Simulation summary

r2SCAN+D3(BJ) gives antimony sulfoiodide (SbSI) (Pnma) a theoretical VBM–CBM gap of 1.84 eV. Experimentally, SbSI (Pnma) has a band gap of 1.89 eV (paraelectric orthorhombic Pnma, single crystal, 300 K, optical absorption spectroscopy). HSE06@PBE gives lanthanum tantalate (LaTaO$_{4}$) (P$\bar{4}$m2) (lattice fixed to that of YTaO$_{4}$) a theoretical VBM–CBM gap of 3.59 eV. TPSS predicts that Ni$_{2}$RuCuAl$_{2}$ (P$\bar{4}$m2) (at 5 GPa) has a theoretical VBM–CBM gap of 0.00 eV. optB86b-vdW predicts that Ge$_{3}$Si$_{3}$N$_{8}$ (Imm2) (-4.5% axial strain along [100] at fixed cross-section) has a theoretical VBM–CBM gap of 2.39 eV. GW (G₀W₀@PBE) gives 2H-SiC (P63mc) a theoretical VBM–CBM gap of 3.17 eV. Experimentally, it has a band gap of 3.3 eV (2H, indirect). HSE03 gives AlB3N4 (Imm2) a theoretical VBM–CBM gap of 3.55 eV. HSEsol gives Cd$_{3}$O$_{2}$S (P$\bar{3}$m1) a theoretical VBM–CBM gap of 0.00 eV. GFN1-xTB (tight binding) gives SiGe (Ama2) (uniaxial strain ε = -2% along [010]) a theoretical VBM–CBM gap of 0.19 eV. Measurements on Si0.5Ge0.5 (alloy, amorphous) find an optical gap of 1.45 eV (film, hydrogenated a-Si,Ge:H, about 50 at.% Ge, glow discharge, Tauc plot). B3LYP predicts that BVO4 (Cmmm) has a theoretical VBM–CBM gap of 1.62 eV. DFT-PBE predicts that CdMgSSe (P3m1) (uniaxial strain ε = +1% along [1$\bar{1}$00]) has a theoretical VBM–CBM gap of 1.17 eV. DFT (LDA) predicts that cubic perovskite cesium calcium chloride (Pm$\bar{3}$m) has a theoretical VBM–CBM gap of 5.19 eV. DFT-PBE gives AsTe (Fm-3m) (+1% biaxial strain in the (111) plane, other dimensions held) a theoretical VBM–CBM gap of 0.00 eV. DFT (r2SCAN) predicts that cubic silicon nitride (+0.75% (001) biaxial strain) has a theoretical VBM–CBM gap of 3.87 eV. Measurements on unstrained Si3N4 (c (cubic), Fd-3m) find a band gap of 4.8 eV. HSE06@PBE gives K$_{2}$Sn$_{2}$Se$_{5}$ (C2/c) (at 1.5 GPa) a theoretical VBM–CBM gap of 1.67 eV. rev-vdW-DF2 gives MgInNH$_{2}$ (P$\bar{6}$m2) a theoretical VBM–CBM gap of 0.00 eV. LAK predicts that Mn$_{2}$HfTiO$_{6}$ (R3) has a theoretical VBM–CBM gap of 1.34 eV. PBE+D3(BJ) predicts that Hf$_{4}$SSe$_{7}$ (Cm) (+2.4% equibiaxial strain in (100), other strain components zero) has a theoretical VBM–CBM gap of 0.45 eV. BLYP predicts that MoMn$_{5}$Ir$_{2}$ (Amm2) (+0.8% (010) biaxial strain) has a theoretical VBM–CBM gap of 0.00 eV. DFT (r2SCAN) gives Si3GeSn2 (Imm2) (+0.8% uniaxial strain along [001]) a theoretical VBM–CBM gap of 0.00 eV. DFT (LDA) gives TiNiGeSi (Pmn2$_{1}$) ([001]–[100] shear strain: +4.5%) a theoretical VBM–CBM gap of 0.00 eV. DFT-PBE predicts that CdAl$_{2}$CSi (P3m1) (at 3 GPa) has a theoretical VBM–CBM gap of 0.00 eV. DFT (LDA) predicts that lanthanum ferrite (LaFeO$_{3}$) (P3m1) has a theoretical VBM–CBM gap of 0.35 eV. HSEsol gives MnMoN2 (P-6m2) (-1% biaxial strain in the (11-20) plane) a theoretical VBM–CBM gap of 0.00 eV. hybrid DFT (HSE06) predicts that Ba$_{2}$PbSnO$_{6}$ (Fm$\bar{3}$m) (at 6 GPa) has a theoretical VBM–CBM gap of 1.27 eV.